Calculated properties

Q: What does PET-OMat-S (machine-learned potential) give for TlBiCr2O6 (No. 25)?
A: The bulk modulus K is 64 GPa.

Task: estimate the r2SCAN result for Mg2AgZn (No. 225).
Answer: bulk modulus K 64 GPa

Task: estimate the PBE result for MgHgSe2 (P3m1).
Answer: bulk modulus K 44 GPa

Q: What does r2SCAN give for SbO (Pm-3m)?
A: The bulk modulus K is 116 GPa.

Task: estimate the PBE+D3(BJ) result for HfS2 (No. 186).
Answer: bulk modulus K 40 GPa
Experimentally, HfS2 (P-3m1) has a bulk modulus of 31.9 GPa.

Q: What does PET-OMat-S (machine-learned potential) give for ScNbGa2 (No. 123)?
A: The bulk modulus K is 121 GPa.

Task: estimate the PET-OMat-S (machine-learned potential) result for Co4InAlB4 (Cmmm).
Answer: bulk modulus K 190 GPa

Q: What does SevenNet-l3i5 (machine-learned potential) give for NiMo (No. 123)?
A: The bulk modulus K is 281 GPa.

Q: What does Stillinger-Weber (force field) give for Cd3ZnSeTe3 (No. 160)?
A: The bulk modulus K is 48 GPa.

Q: What does PBE give for NiAl (No. 166) (initial space group C2/m)?
A: The bulk modulus K is 142 GPa.
In the lab, NiAl (Pm-3m) shows a bulk modulus of 158 GPa.

Q: What does MACE-MPA-0 (machine-learned potential) give for TaNb3Co8 (No. 115)?
A: The bulk modulus K is 236 GPa.

Task: estimate the PET-MAD-S 1.6 (machine-learned potential) result for LaYP2 (No. 123).
Answer: bulk modulus K 78 GPa

Task: estimate the MACE-MPA-0 (machine-learned potential) result for AgTe3 (No. 229).
Answer: bulk modulus K 47 GPa

Task: estimate the MACE-MPA-0 (machine-learned potential) result for Fe2Co3Ni3 (No. 26).
Answer: bulk modulus K 183 GPa

Q: What does SevenNet-l3i5 (machine-learned potential) give for InGa2Al3P6 (Cm)?
A: The bulk modulus K is 72 GPa.

Task: estimate the AM05 result for HfTa3C4 (No. 221).
Answer: bulk modulus K 328 GPa